First-principles data

Crystal  Symmetry  System  Functional  Result  observed
solid solution of 10 mol% SnSe in SnS, Tl-doped at a level of 10^18.55 cm⁻³, after growth at 400 °C with anion share 0.85  -  -  Ours   (r²SCAN)  log10 of the holes per cm³ 19.68; log10 of the compensating charge per cm³ 12.76  -
AlHgP₃O₉  P6̄c2  -  DFT-r2SCAN  volume 13.2 Å³ per atom  -
rucklidgeite (Bi₂PbTe₄)  R3̄m  -  vdW-DF3-opt2  density 7.86 g/cm³; energy above competing phases -9 meV/atom  density 7.92 g/cm³ (trigonal)
Ir₄LaB₄  P4₂/n  pH: 7  a Pourbaix diagram (r²SCAN, with tabulated energies of ions and oxides)  driving force to decompose in water at pH 7 and 0 V 1.40 eV per atom; share of its atoms other than O and H that dissolve or leave as gas at pH 7 and 0 V 56 %; volume of the solids with oxygen that it turns into at pH 7 and 0 V, over its own 0.0  -
Pb₃Ba  Pm3̄m  -  DFT-PBE  volume 34.0 Å³ per atom  -
CsPaO3  Cmmm  -  DFT-HSE06  computed least direct gap 5.00 eV  -
NiMoP  P6̄2m  -  DFT-r2SCAN  volume 12.1 Å³ per atom  volume 12.24 Å³/atom (diffraction)
Bi₂YO₄I  P4/mmm  -  DFT-r2SCAN  density 7.82 g/cm³; energy above competing phases -57 meV/atom; cohesive energy 4.73 eV/atom  -